First-principles data

* calcium nitride chloride [R-3m], uniaxially strained by -3% along [0001]: DFT (PBEsol) (remark: without LO-TO splitting) highest phonon wavenumber at q = 0 (without LO–TO splitting) 427 1/cm
* intermetallic TiTaW2Mo4 [P4/mmm]: DFT-LDA (remark: without LO-TO splitting) highest phonon wavenumber at q = 0 (without LO–TO splitting) 301 1/cm
* Ga3NSe3 [P-62m]: PET-OMat-S+D3(BJ) (machine-learned potential) (remark: without LO-TO splitting) highest phonon wavenumber at q = 0 (without LO–TO splitting) 736 1/cm
* cubic zinc sulfide: Stillinger-Weber (force field) (remark: without LO-TO splitting) highest phonon wavenumber at q = 0 (without LO–TO splitting) 473 1/cm [experimental value: highest zone-centre phonon 276.9 cm⁻¹ (inelastic neutron scattering at room temperature)]